Simulation summary

ScTiCo2 (space group P4/mmm); HSE06 hybrid DFT (remark: doubtful: it includes the strain energy of another functional's geometry); heat of formation -0.50 eV atom⁻¹
Sr2CaIrO6 (space group P21/c); GGA-PBEsol (remark: not the ground state); heat of formation -2.21 eV atom⁻¹
TiPtTe4 (space group P2/m, monoclinic); vdW-DF2; heat of formation -0.43 eV atom⁻¹
Zn2SnSiO6 (space group R3, rhombohedral); RPA@r²SCAN; heat of formation -2.08 eV atom⁻¹
C12H8AgN5O3 (space group C2); r²SCAN+rVV10 (remark: doubtful: it includes the strain energy of another functional's geometry); heat of formation 0.00 eV atom⁻¹
NaLaCo4O8 (space group F-43m); rSCAN (remark: doubtful: it includes the strain energy of another functional's geometry); heat of formation -1.71 eV atom⁻¹
CaAuZn3 (space group I4mm, tetragonal); DFT-LDA (remark: doubtful: it includes the strain energy of another functional's geometry); heat of formation -0.38 eV atom⁻¹
BaSrAu2O8 (space group P1, triclinic); LAK (remark: doubtful: it includes the strain energy of another functional's geometry); heat of formation -1.18 eV atom⁻¹
Mg2Cd2ZnTe5 (space group Imm2, orthorhombic); WC (remark: doubtful: it includes the strain energy of another functional's geometry); heat of formation -0.47 eV atom⁻¹
MgAu2SnS4 (space group P-42m, tetragonal); SevenNet-l3i5 (machine-learned potential); heat of formation -0.34 eV atom⁻¹
Ca2HfO4 (space group I4/mmm); RPA@r²SCAN; heat of formation -3.38 eV atom⁻¹
Ti3Al4 (space group I4/mmm); LAK (remark: doubtful: it includes the strain energy of another functional's geometry); heat of formation -0.23 eV atom⁻¹
Ba2CdN2 (space group I4/mmm, tetragonal); GGA-PBEsol; heat of formation -0.37 eV atom⁻¹
CaLu2ZrO6 (space group R3, rhombohedral); GGA-PBEsol; heat of formation -3.49 eV atom⁻¹
PdAg2Sn4 (space group C2/m, monoclinic); optB88-vdW (remark: doubtful: it includes the strain energy of another functional's geometry); heat of formation -0.12 eV atom⁻¹
AgGaSTe (space group R3m, rhombohedral); r²SCAN+D3(BJ); heat of formation -0.20 eV atom⁻¹
MoMn3Pd12 (space group P4/mmm, tetragonal); r2SCAN meta-GGA; heat of formation -0.30 eV atom⁻¹
CaV2O6 (space group P-31m); HSE06 hybrid DFT; heat of formation -2.60 eV atom⁻¹ [experiment: CaV2O6 (C2/m): formation enthalpy = -2329 kJ/mol (298 K, Kubaschewski's thermochemical tables)]
GdMnRuSi2 (space group I-4m2, tetragonal); GGA-PBEsol; heat of formation -0.79 eV atom⁻¹
Li5Co2S4Br (space group Imm2, orthorhombic); PET-OMat-S (machine-learned potential); heat of formation -0.95 eV atom⁻¹
Te2BiAsCl2 (space group Cm); PET-MAD-S 1.6+D3(BJ) (machine-learned potential); heat of formation -0.57 eV atom⁻¹
CsMnVF6 (space group P-31m); DFT-LDA (remark: doubtful: it includes the strain energy of another functional's geometry); heat of formation -2.86 eV atom⁻¹
AlIn2N3 (space group Cmc2_1, orthorhombic); DFT-LDA (remark: doubtful: it includes the strain energy of another functional's geometry); heat of formation -0.67 eV atom⁻¹
Hf3Zr2TaN6 (space group P3m1); PET-OMAD-S (machine-learned potential); heat of formation -1.82 eV atom⁻¹